Calculated properties

| Formula | Space group | System | Functional | Result | measured |
|---|---|---|---|---|---|
| Pb$_2$SSe | P4/mmm | uniaxial strain ∥ [001]: +1% | BLYP | lowest optical phonon at the zone centre (negative if imaginary) -70.53 cm⁻¹ | - |
| VCoRuSi$_6$ | I4mm | - | MACE-MPA-0 (machine-learned potential) | lowest optical phonon at the zone centre (negative if imaginary) 125.8 cm⁻¹ | - |
| cubic WO$_3$ | - | (110) in-plane biaxial strain of +1.5%, no out-of-plane cell relaxation | rVV10 | lowest optical phonon at the zone centre (negative if imaginary) -319.6 cm⁻¹ | - |
| Zr$_3$HfN$_4$ | Cmmm | - | SevenNet-0 (machine-learned potential) | lowest optical phonon at the zone centre (negative if imaginary) 81.48 cm⁻¹ | - |
| SiGe | P$\bar{3}$m1 | - | DFT-PBEsol | lowest optical phonon at the zone centre (negative if imaginary) 72.19 cm⁻¹ | - |
| Mg3Cd | Pm-3m | +2.4% uniaxial strain along [001] | CHGNet 0.3.0 (machine-learned potential) | lowest optical phonon at the zone centre (negative if imaginary) 56.67 cm⁻¹ | - |
| K3Au3Sb2 | R-3m | +0.75% uniaxial strain along [0001] | PET-OMat-S (machine-learned potential) | lowest optical phonon at the zone centre (negative if imaginary) 26.43 cm⁻¹ | - |
| calcite-type InBO$_3$ | - | (0001) biaxial strain, ε = -1% | DFT-PBEsol | lowest optical phonon at the zone centre (negative if imaginary) 144.1 cm⁻¹; mean electronic relative permittivity 3.663; long-wavelength refractive index (mean over directions) 1.914; birefringence (extraordinary less ordinary index) -0.119 | unstrained InBO3 (R-3c): refractive index 1.7717 (at 643.8 nm, along c, minimum-deviation prism) |
| SnMg$_2$SiN$_4$ | I$\bar{4}$ | uniaxial strain ∥ [100]: -0.75% | DFT (LDA) | lowest optical phonon at the zone centre (negative if imaginary) 228.3 cm⁻¹ | - |
| NiCuPtCo | P4mm | - | EAM (force field) | lowest optical phonon at the zone centre (negative if imaginary) 104.7 cm⁻¹ | - |
| BaSe$_3$ | P$\bar{4}$2$_1$m | (001) biaxial strain, ε = +0.75% | DFT-r2SCAN | lowest optical phonon at the zone centre (negative if imaginary) 56.25 cm⁻¹ | - |
| LiPdGaCl6 | P-31c | - | PET-MAD-S 1.6 (machine-learned potential) | lowest optical phonon at the zone centre (negative if imaginary) -73.62 cm⁻¹ | - |
| AlInCu$_2$O$_4$ | C2/m | (001) biaxial strain, ε = +1% | DFT-PBEsol | lowest optical phonon at the zone centre (negative if imaginary) 105.4 cm⁻¹ | - |
| NbZrCSi | R3m | - | PET-OMat-S (machine-learned potential) | lowest optical phonon at the zone centre (negative if imaginary) 147.1 cm⁻¹ | - |
| ilmenite-type MgSiO$_3$ | - | (0001) biaxial strain, ε = -1.5% | MACE-MPA-0 (machine-learned potential) | lowest optical phonon at the zone centre (negative if imaginary) 270.6 cm⁻¹ | - |
| Al$_2$S$_3$ | R$\bar{3}$c | (0001) biaxial strain, ε = +1.5% | PET-MAD-S 1.6 (machine-learned potential) | lowest optical phonon at the zone centre (negative if imaginary) 166.0 cm⁻¹ | - |